the filling of voids (a learned potential's choice of filling) run on triclinic cobalt fluoride CoF4 (space group P-1), element: Li finished: number of Li atoms inserted per formula unit = 0.33
r2SCAN+U run on tetragonal Tl2Mn2OF5 (space group I4mm) (remark: the magnetic order is undecided) finished: net magnetization = 0.9 μ_B/atom
DFT-PBE run on orthorhombic CaGeSi (space group Cmcm) finished: ρ = 3.39 g/cc, ΔE vs. competing phases = 192 meV/atom, crystal binding energy relative to isolated atoms = 3.65 eV per atom, DOS at E_F = 0.48 per eV per atom
DFT-PBEsol run on hexagonal intermetallic Sc2Co (space group P6222) finished: atomic volume = 18 Å^3/atom; vs measured: Sc2Co (I4/mcm): volume = 19.04 Å³/atom (diffraction)